Task: estimate the WC result for a (110) surface slab of NaBi (about 14 Å thick ({100} on the underlying cubic axes), with Li for the outermost Na).
Answer: computed band gap 0.0 eV

Q: What does HSE06@PBE give for the (100) surface of ZrO2 (space group Pca21) (8.0 Å film)?
A: The computed band gap is 5.6 eV.
Experimentally, bulk ZrO2 (phase not stated) has a band gap of 5.8 eV (indirect).

Q: What does rVV10 give for YInN<sub>2</sub> (space group I4<sub>1</sub>/amd, #141)?
A: The computed band gap is 1.1 eV.

Q: What does DFT-LDA give for the (11-20) surface of GaAlPSb (space group R3m) (8.3 Å film)?
A: The computed band gap is 0.9 eV.

Task: estimate the AM05 result for WAu (space group Pm-3m).
Answer: computed band gap 0.0 eV

Task: estimate the HSE06@PBE result for a 2D sheet of InGaSSe (space group R3m, #160) (2 layers).
Answer: computed band gap 2.0 eV

Task: estimate the PBE0@PBE result for a (001) slab of chlorargyrite (silver monochloride) (11.2 Å film).
Answer: computed band gap 3.4 eV
In experiments on bulk AgCl (rock-salt, Fm-3m), the band gap is 3.2 eV (300 K, indirect).

Task: estimate the GFN1-xTB (tight binding) result for HfGeSi<sub>4</sub>N<sub>8</sub> (space group I-4, #82).
Answer: computed band gap 2.2 eV

Q: What does DFT (PBE) give for BiSbSe3 (space group R3m)?
A: The computed band gap is 0.0 eV.

Q: What does AM05 give for zinc blende indium monoantimonide?
A: The computed band gap is 0.0 eV.
In the lab, InSb (F-43m) shows a band gap of 0.17 eV (sphalerite, 300 K, direct).

Q: What does DFT-LDA give for WMoS2Se2 (space group Cm)?
A: The computed band gap is 0.7 eV.
As measured, WMoS2Se2 (alloy, P63/mmc) has an optical gap of 1.74 eV (nanostructure, UV-Vis absorbance).

Q: What does DFT-LDA give for the (001) surface of baddeleyite-type NbNO (space group P21/c) (7.7 Å film)?
A: The computed band gap is 1.6 eV.
In experiments on NbNO (P21/c), the optical gap is 2.1 eV (at an unstated temperature, on a film).

Task: estimate the PBE+D3(BJ) result for a (110) slab of zinc blende cadmium(II) telluride (4.7 Å film).
Answer: computed band gap 1.9 eV
Measurements on bulk CdTe (sphalerite, F-43m) find a band gap of 1.5 eV (at Γ).

Q: What does DFT-LDA give for the (001) surface of InNbO4 (space group P2/c) (10.3 Å film)?
A: The computed band gap is 2.5 eV.

Task: estimate the r2SCAN meta-GGA result for a (010) slab of In<sub>2</sub>AlAsSb<sub>2</sub> (space group Imm2, #44) (13.2 Å film).
Answer: computed band gap 0.8 eV

Task: estimate the DFT (PBE) result for Sn<sub>2</sub>Si<sub>2</sub>SO<sub>7</sub> (space group Cm, #8).
Answer: computed band gap 0.8 eV